Computed values

According to the study of doping limits (r²SCAN+rVV10, against HSE06's band edges), chalcopyrite lithium indium telluride (I-42d, no. 122) has a p-type doping limit above the valence-band top of 0.38 eV, a n-type doping limit below the conduction-band bottom of 0.45 eV and a lower doping limit of 0.38 eV.
At the DFT-PBE level, the (10-10) Ba1 Ni1 surface (P63/mmc, no. 194) (spin polarization neglected) shows a surface energy of 0.47 J/m².
At the HSE06+D3 level, KPb2(CO3)2F (P63/mmc) shows a theoretical least direct gap of 4.85 eV, a density of 5.90 g/cm³ and an energy above competing phases of -5 meV/atom. Experiment gives KPb2(CO3)2F (P63/mmc) a band gap of 3.9 eV (UV-vis absorption edge) and a density of 5.807 g/cm³ (X-ray density).
According to DFT-r2SCAN, Mo3 Na16 O32 W5 (Cmm2, no. 35) has a formation energy of -2.30 eV per atom.
According to VASP (PBEsol with hybrid band edges), MgTe grown at 600 °C (anion share 1) with Li at a doping level of 10^17.65 cm⁻³ has a log10 of the holes per cm³ of 11.50, a log10 of the compensating charge per cm³ of 17.33 and a supersaturation of -0.377 eV.
At the r²SCAN+D4 level, r-boron nitride shows a volume of 8.9 Å³ per atom. In experiments on BN (F-43m), the volume is 5.91 Å³/atom (diffraction).
According to r²SCAN+rVV10, the (0001) Cd1 Cl6 Sn1 surface (R-3, no. 148) has a surface energy of 0.16 J/m².
At the VASP (PBEsol) level, MoS2 grown at 700 °C (anion share 0.6) with Nb at a doping level of 10^17 cm⁻³ (remark: an upper limit) shows a log10 of the compensating charge per cm³ of 12.
According to rev-vdW-DF2, S1 Te1 Ti1 (P3m1, no. 156) has a density of 4.90 g/cm³, an energy above competing phases of 40 meV/atom and a states at Fermi level of 0.46 per eV per atom.
At the DFT-PBE level, the (011) Ba1 Ge1 Li2 surface (Pmmn, no. 59) shows a work function of 2.01 eV.
According to our DFT code (r²SCAN), Cu2O, doped with 10^17.1 cm⁻³ Na, grown at 800 °C with anion share 0.62 has an acceptor level of 0.145 eV and a log10 of the compensating charge per cm³ of 15.54.
At the DFT-r2SCAN level, Bi in Ge(001) under −2% strain exposed to Sb at Δμ_Sb = −0.42 eV shows a surface energy of 0.667 J/m², a clearing potential of -0.800 eV, a distance to a phase boundary of 0.38 eV and a segregation energy of -2.12 eV.
At the DFT code (r²SCAN) level, lithium-doped ZnO with a dopant concentration of 10^18.3 cm⁻³, annealed at 800 °C after growth at 1000 °C, an anion share of 0.9 and a hydrogen partial pressure of 10^−0.5 bar (remark: hydrogen from H2 or its compound with the anion, whichever gives it the lower chemical potential) shows a Fermi level at 300 K of 0.164 eV, a log10 of the solubility per cm³ of 20.82 and a supersaturation of -1.07 eV.
At the PBEsol ΔSCF level, B2 F2 H10 Sr3 (P21/c, no. 14) shows a Stokes shift of Ce³⁺ of 0.50 eV.
According to DFT-r2SCAN, Nd4CdS5F4 (P4/nmm) has a density of 5.96 g/cm³ and an energy above competing phases of 25 meV/atom.
At the DFT code (r²SCAN) level, WS2, doped with 10^20.3 cm⁻³ Nb, grown at 1100 °C with anion share 0.76 shows a log10 of the holes per cm³ of 20.30 and a supersaturation of -0.390 eV.
According to r²SCAN+rVV10, Ag1 Bi1 Sr1 (P4/nmm, no. 129) has a density of 7.65 g/cm³, a cohesive energy of 3.23 eV/atom and a states at Fermi level of 0.036 per eV per atom.
According to DFT-r2SCAN, BaPaOsIr (Pmmn) has a formation energy of -0.32 eV per atom.
At the DFT code (r²SCAN) level, GaSe grown at 900 °C (anion share 1) with Cd at a doping level of 10^17.5 cm⁻³ shows a log10 of the holes per cm³ of 17.11, a log10 of the compensating charge per cm³ of 14.1 and a supersaturation of -0.174 eV.
At the r²SCAN+rVV10 level, beta-zinc molybdate shows a density of 5.79 g/cm³, an energy above competing phases of -60 meV/atom and a cohesive energy of 5.21 eV/atom. As measured, ZnMoO4 (P-1) has a density of 4.34 g/cm³.
According to DFT-r2SCAN, Ba1 N6 O1 P2 Si2 (Pmn21, no. 31) has a bulk modulus of 127 GPa.
According to r²SCAN+rVV10, Pd3ThTe4 (Pm-3n) has a volume of 26.1 Å³ per atom.
At the VASP (PBEsol with hybrid band edges) level, ZnTe, doped with 10^18.3 cm⁻³ Li, grown at 925 °C with anion share 1 (remark: in holes, at the solubility limit) shows a log10 of the doping limit per cm³ of 18.77.
According to DFT-r2SCAN, Na2O2 (sodium peroxide) (P63/mmc, no. 194) has a volume of 12.2 Å³ per atom. Experimentally, Na2O2 (P-62m) has a volume of 12.40 Å³/atom (diffraction).